Simulation summary

We ran PBE on orthorhombic terbium iridium silicide (TbIrSi2) in Immm and found that its a is 4.208 Å, its b lattice parameter is 8.625 Å, its cell length c is 15.76 Å, its mass per unit volume is 9.459 g/cm³, its average nearest-neighbor distance is 2.551 Å and its smallest first-neighbour distance of silicon is 2.374 Å.
We ran mBJ on tetragonal ordered InP0.5Sb0.5 in P-4m2 and found that its CBM effective mass is 0.05 m0.
When a sheet of TiMo2Se6 (on the lattice of TiMo2S6) is calculated with PBEsol, the DOS within ~0.2 eV of EF is 0.379 states/eV per atom.
When a 2D sheet of ordered CdSe0.5Te0.5 is calculated with LDA, the DOS within ~0.2 eV of EF is 0.208 states/eV per atom.
We ran HSE06 on hexagonal diamond Si in P63/mmc and found that its theoretical band gap is 1.28 eV. Measurements on it find a band gap of 1.2 eV (4-layer polytype, optical transmission).
When rhombohedral NbMoAl10 intermetallic in R-3 is calculated with WC (remark: doubtful: it includes the strain energy of another functional's geometry), the formation energy per atom is -0.25 eV per atom.
When delafossite PdCoO2 in R-3m (+1.2% uniaxial strain along [11-20]) is calculated with PBE, the average Poisson strain is -0.304 %.
When HfZrTi4N6 in C2/m (+0.8% uniaxial strain along [001]) is calculated with r2SCAN, the theoretical band gap is 0.00 eV.
When hexagonal silicon pyrophosphate in P6_3/m (started as P63/m) is calculated with revPBE (remark: doubtful: it includes the strain energy of another functional's geometry), the formation energy per atom is -2.02 eV per atom.
We ran PBEsol on cubic zinc cobalt sulfide (ZnCo2S4) in Fd-3m (-1.2% biaxial strain in the (110) plane) and found that its strain energy per atom is 3.229 meV per atom and its average in-plane stress (tensile positive) is -2.707 GPa.
We ran optB86b-vdW on cubic ordered Cd0.75Hg0.25Se in P-43m and found that its volume is 29.2 A^3/atom.
When monoclinic GaAlO3 in C2/m (-3% biaxial strain in the (001) plane) is calculated with PBEsol, the theoretical band gap is 3.56 eV. In experiments on GaAlO3 (alloy, R-3c), the band gap is 6.45 eV (film, XPS energy-loss onset).
When Fe2IrPd in P4/mmm (+1.6% biaxial strain in the (001) plane) is calculated with r2SCAN (remark: doubtful: the average over energy may be far from the value at the Fermi level itself, and can even change the other way), the DOS within ~0.4 eV of EF is 0.564 states/eV per atom.
We ran LDA on Co2RuSi in Fm-3m (remark: without LO-TO splitting) and found that its highest Γ-point phonon frequency is 268 cm^-1.
We ran r2SCAN on titanium nitride (+0.5% uniaxial strain along [001]) and found that its min. optical phonon freq. at Γ (imag. as negative) is 505.3 cm^-1.
When hexagonal ordered KCd0.5Zn0.5As in P-6m2 is calculated with PET-OMat-S (machine-learned potential) (remark: without LO-TO splitting), the highest Γ-point phonon frequency is 216 cm^-1.